{"formula": "orthorhombic GdGaO3 (gadolinium orthogallate)", "sg": "Pnma", "xc": "Boltzmann equation in the hybrid HSE06", "remark": "without scattering by spins", "max-to-min anisotropy ratio of the phonon thermal conductivity at 300 K from HSE06 BTE calculations": 1.19, "smallest eigenvalue of the HSE06 κl tensor at 300 K [W m⁻¹ K⁻¹]": 5.78, "average lattice thermal conductivity at 300 K from the Boltzmann transport equation (HSE06) [W m⁻¹ K⁻¹]": 6.46}
{"formula": "cubic Hf3SiO8", "sg": "P-43m", "xc": "r²SCAN+rVV10", "ρ_calc [g/cc]": 9.26, "energy relative to competing phases [meV/atom]": 59, "cohesive energy [eV atom⁻¹]": 7.60}
{"formula": "monoclinic BeP2 (beryllium diphosphide)", "sg": "C2/c", "xc": "derived from AMSET without the carriers' screening of phonons (r²SCAN's bands fitted to HSE06's, with spin-orbit coupling), and from the phonons' Boltzmann equation (r²SCAN+rVV10)", "dimensionless figure of merit at 600 K, optimized over hole concentration, with the phonon thermal conductivity scaled from 300 K": 0.072}
{"formula": "triclinic Ba3Al3N5", "sg": "P-1", "xc": "DFT-r2SCAN", "formation energy from the elements [eV atom⁻¹]": -1.18}
{"formula": "monoclinic CsW(PO4)2", "sg": "C2/m", "xc": "DFT-r2SCAN", "shear elastic modulus [GPa]": 24, "Young's modulus E [GPa]": 60}
{"formula": "monoclinic Ta2NiAs", "sg": "P21/m", "xc": "DFT-r2SCAN", "volume per atom [Å^3/atom]": 15.2}
{"formula": "tetragonal GaAlP2", "sg": "P-4m2", "case": "(100) surface", "xc": "r²SCAN+rVV10", "surface energy per unit area [J/m²]": 1.12}
{"formula": "monoclinic Co(SCN)2 (cobalt thiocyanate)", "sg": "C2/m", "xc": "DFT-r2SCAN", "volume per atom [Å^3/atom]": 17.0, "expt.": "volume 16.55 Å³/atom (2 K, diffraction)"}
{"formula": "orthorhombic ZrNbSb", "sg": "Pnma", "xc": "r²SCAN, for the best-conducting or the mean polarisation", "remark": "above a zero of ε1 at 1.28 eV that is too damped to count", "energy of the lowest-lying plasmon mode for the most conducting or the mean polarization [eV]": 18.26}
{"formula": "orthorhombic Y4Pt3Si", "sg": "Pmm2", "xc": "Eliashberg theory (on r²SCAN's linear response, with PBEsol's spin-orbit correction)", "r2SCAN electronic specific heat coefficient γ, including any spin-orbit correction [mJ/(mol K²)]": 16.05, "anisotropic Eliashberg Tc (r2SCAN, with any spin-orbit correction) [K]": 0.3, "λ": 0.41, "isotropic Eliashberg Tc [K]": 0.2, "clean-limit London penetration depth (r2SCAN, with any spin-orbit correction) [nm]": 73, "clean-limit coherence length (r2SCAN, with any SOC correction) [nm]": 1686}
{"formula": "hexagonal CsNd3Se4", "sg": "P63/mmc", "xc": "r²SCAN+rVV10", "ρ_calc [g/cc]": 6.12, "energy relative to competing phases [meV/atom]": 6, "D(EF) [per eV per atom]": 0.36}
{"formula": "tetragonal Sc4NiRh", "sg": "I422", "xc": "Meep, on r²SCAN", "wire-grid PER at 365 nm [dB]": 27.6, "transmission of the wire grid at 365 nm [%]": 65}
{"formula": "Al2(CN2)3", "sg": "R-3c", "xc": "DFT-r2SCAN", "shear elastic modulus [GPa]": 58, "Young's modulus E [GPa]": 149}
{"formula": "monoclinic Cs6Au3Hg", "sg": "P21/m", "xc": "DFT-r2SCAN", "magnetic moment [μB/atom]": 0.00}
{"formula": "olivine-type Mg2SiS4", "sg": "Pnma", "xc": "DFT-r2SCAN", "formation energy from the elements [eV atom⁻¹]": -1.33}
{"formula": "triclinic Li8TaO6", "sg": "P-1", "xc": "DFT-r2SCAN", "shear elastic modulus [GPa]": 65, "Young's modulus E [GPa]": 162}
{"formula": "TiMoTc2", "sg": "Fm-3m", "xc": "G0W0@r²SCAN", "G0W0 electron lifetime at 2 eV [fs]": 13.2, "G0W0 electron inelastic scattering length at 2 eV [nm]": 4.2, "G0W0 electron inelastic scattering length at 5 eV [nm]": 1.4, "quasihole lifetime at 2 eV from one-shot GW [fs]": 14.2, "hot-hole inelastic mean free path λh at 2 eV from one-shot GW [nm]": 5.8}
{"formula": "tetragonal Sr3Al2O6 (tristrontium aluminate)", "sg": "I4/mmm", "xc": "TASK", "theoretical Eg,dir^TASK − Eg,fund^TASK [eV]": 0.00}
{"formula": "rhombohedral Sc3Hf5N8", "sg": "R-3m", "xc": "DFT-r2SCAN", "magnetic moment [μB/atom]": 0.00}
{"formula": "Fe5Al6", "sg": "I4/mmm", "case": "double counting: fixed, bands: r2scan, kelvin: 600", "xc": "r²SCAN+DMFT at 600 K with a fixed double counting, paramagnetic, with an assumed rate for phonons", "remark": "with mostly assumed scattering", "ρ_DMFT(600 K) [μΩ cm]": 60}
{"formula": "SnSe2", "sg": "P21/c", "xc": "DFT-HSE06", "theoretical band gap Eg [eV]": 2.32, "expt.": "SnSe2 (P-3m1): band gap 1.02 eV"}
{"formula": "tetragonal Hg2SnSiAs4", "sg": "I-4", "xc": "DFT-HSE06", "volume per atom [Å^3/atom]": 26.2}
{"formula": "cubic Cd3ZnSe4", "sg": "P-43m", "xc": "HSE06 with independent particles, at long wavelengths", "long-wavelength birefringence in the independent-particle approximation with HSE06 bands": 0.000, "static refractive index (HSE06, independent-particle approximation)": 2.41}
{"formula": "monoclinic Rb2SiS3", "sg": "C2/m", "xc": "DFT-HSE06", "formation energy from the elements [eV atom⁻¹]": -1.23}
{"formula": "defect chalcopyrite CdGa2Te4", "sg": "I-4", "xc": "r²SCAN+rVV10", "bulk modulus K [GPa]": 33}
{"formula": "LaCuSi", "sg": "P63/mmc", "xc": "DFT-r2SCAN", "bulk modulus K [GPa]": 87}
{"formula": "rhombohedral neodymium oxyfluoride", "xc": "rev-vdW-DF2", "ρ_calc [g/cc]": 6.63, "energy relative to competing phases [meV/atom]": -51, "expt.": "NdOF (phase not stated): density 6.69 g/cm³"}
{"formula": "rhombohedral ScNiCu2", "sg": "R-3m", "xc": "DFT-r2SCAN", "magnetic moment [μB/atom]": 0.00}
{"formula": "phoenicochroite (basic lead chromate)", "case": "compare: mixture", "xc": "DFT-PBEsol", "GGA-PBEsol atomic volume [Å^3/atom]": 16.01, "E_form at the PBEsol level [eV atom⁻¹]": -1.583, "expt.": "volume 15.86 Å³/atom (diffraction), formation enthalpy -1172 kJ/mol, or -1.518 eV/atom (298.15 K, acid solution calorimetry)"}
{"formula": "TaMo4", "sg": "I4/m", "xc": "DFT-r2SCAN", "shear elastic modulus [GPa]": 118, "Young's modulus E [GPa]": 308}
{"formula": "tetragonal AgCuHgSiTe4", "sg": "I-4", "xc": "Boltzmann equation in r²SCAN", "fraction of the phonon thermal conductivity carried by interband tunneling at 300 K (r2SCAN BTE) [%]": 8.08, "κL anisotropy (max/min) at 300 K from the r²SCAN phonon BTE": 1.02, "smallest principal value of the lattice thermal conductivity tensor at 300 K from the Boltzmann transport equation with r²SCAN [W m⁻¹ K⁻¹]": 0.98, "average relative linewidth ⟨Γ/ω⟩ at 300 K from the r2SCAN phonon Boltzmann equation [%]": 4.70, "orientation-averaged phonon thermal conductivity at 300 K from r²SCAN Boltzmann transport calculations [W m⁻¹ K⁻¹]": 0.99}
{"formula": "cubic SrRhP", "sg": "P213", "xc": "DFT-r2SCAN", "shear elastic modulus [GPa]": 29, "Young's modulus E [GPa]": 78}